compound & space group & system & experiment & functional & remark & result \\
\hline
monoclinic BN2Sc & C2/m & (001) biaxial strain, ε = +1.2% & - & SevenNet-l3i5 (machine-learned potential) & - & energy relative to the unstrained cell 3.664 meV/atom; mean in-plane stress, positive in tension 4.983 GPa \\
orthorhombic BeF4Pb & Pnma & pressurized to 1 GPa & BeF4Pb (Pnma): a = 8.435, b = 5.341, c = 6.875 Å (diffraction, on the paper's own axes) & rev-vdW-DF2 & - & lattice constant a 8.734 Å; lattice constant b 5.389 Å; lattice constant c 7.083 Å; density 5.822 g/cm³; mean distance to the nearest neighbour 1.689 Å; shortest distance from Pb to its first shell of neighbours 2.348 Å \\
monoclinic Al4MoNb & P2 & pressurized to 7.5 GPa & - & CHGNet 0.3.0 (machine-learned potential) & - & volume 15 Å³/atom \\
trigonal ordered In0.5Ga0.5Sb & P3m1 & pressurized to 2 GPa & - & DFT-PBE & without LO-TO splitting & highest zone-center phonon 206 cm-1 \\
cubic CdIn & Pm-3m & - & - & PBEsol+D3 & doubtful: it includes the strain energy of another functional's geometry & energy relative to the Cmmm structure 31.80 meV/atom \\
trigonal Au3RbSe2 & P-3m1 & - & - & DFT-PBEsol & without LO-TO splitting & highest zone-center phonon 248 cm-1 \\
tetragonal C3Si2Sn & I-4m2 & (001) biaxial strain, ε = +2.4% & - & DFT (LDA) & - & hole mass (harmonic mean over directions) 0.469 m_e; energy relative to the unstrained cell 14.81 meV/atom; mean in-plane stress, positive in tension 8.273 GPa \\
orthorhombic As8Fe5La4 & Amm2 & - & - & DFT-PBE & - & formation energy -0.7 eV/atom \\
MoVS4 & P-6m2 & - & - & WC & - & magnetic moment 0.1 μB/atom \\
tetragonal Co2NiSi6 & I4/mmm & (100) biaxial strain, ε = -1% & - & optB88-vdW & - & density of states within about 0.2 eV of the Fermi level 0.246 states/eV per atom \\
CoAg3 & Pmm2 & +3% uniaxial strain along [100] & - & EAM (force field) & - & volume 16 Å³/atom \\
SSeW & - & 2D form & - & DFT-r2SCAN & doubtful & electron affinity 4.2 eV \\
WCr2B3 & Cmcm & - & - & SevenNet-0 (machine-learned potential) & without LO-TO splitting & highest zone-center phonon 788 cm-1 \\
beta-silicon nitride & - & (10-10) biaxial strain, ε = -2% & - & DFT-PBE & - & hole mass (harmonic mean over directions) 1.105 m_e; energy relative to the unstrained cell 12.95 meV/atom; mean in-plane stress, positive in tension -9.838 GPa \\
tetragonal Mg2O4SnZn & I4mm & pressurized to 2 GPa & - & DFT-PBEsol & - & lattice constant a 3.062 Å; lattice constant c 19.45 Å; density 5.403 g/cm³; mean distance to the nearest neighbour 2.066 Å; shortest distance from Zn to its first shell of neighbours 1.969 Å; longest distance from Zn to its first shell of neighbours 2.174 Å \\
NaCl-type gallium(III) nitride & - & - & GaN (P63mc): volume 11.52 Å³/atom (diffraction) & DFT (LDA) & - & volume 9 Å³/atom \\
M'-yttrium tantalate & P2/c & - & YTaO4 (C2/c): optical gap 5.0 eV (single crystal, absorption edge from Tauc plots of polarized transmittance) & DFT-PBE & - & computed smallest direct gap 4.385 eV \\
hexagonal ordered Ta0.4Nb0.6C & P-6m2 & - & - & SevenNet-l3i5 (machine-learned potential) & - & volume 12 Å³/atom \\
rock-salt calcia & - & pressurized to 6 GPa & CaO (Fm-3m): melting point 2927 °C (adopted intermediate of three solar-furnace measurements, uncertainty 50 K) & DFT-r2SCAN & - & melting point 3611 K \\
ScPb2NbO6 & Pmm2 & - & - & DFT-r2SCAN & doubtful & electron effective mass 0.99 m_e \\
monoclinic ordered ScGa0.5Al0.5O3 & Cm & pressurized to 2.5 GPa & - & PBE0 & - & computed smallest direct gap 6.237 eV \\
3R-molybdenum(IV) sulfide & R3m & pressurized to 1 GPa & MoS2 (R3m) at ambient pressure: volume 17.61 Å³/atom (diffraction) & GFN1-xTB (tight binding) & doubtful: it relaxed to a cell whose proportions differ from the given one's by over 8% & volume 17 Å³/atom \\
monoclinic ordered Mg0.5Zn0.5SiO3 & Cm & +1% strain applied along the [010] axis & - & PET-OMat-S (machine-learned potential) & - & energy relative to the unstrained cell 1.028 meV/atom; uniaxial stress, positive in tension 3.005 GPa \\
orthorhombic germanium monosulfide & - & +1% strain applied along the [001] axis & GeS (orthorhombic layered, Pnma): a = 10.494, b = 3.642, c = 4.305 Å (single crystal, 300 K, single-crystal XRD, on the paper's own axes); unstrained GeS (orthorhombic, Pnma): density 4.24 g/cm³ & rev-vdW-DF2 & - & lattice constant a 10.56 Å; lattice constant b 3.670 Å; lattice constant c 4.319 Å; density 4.155 g/cm³; mean distance to the nearest neighbour 2.463 Å; shortest distance from Ge to its first shell of neighbours 2.463 Å \\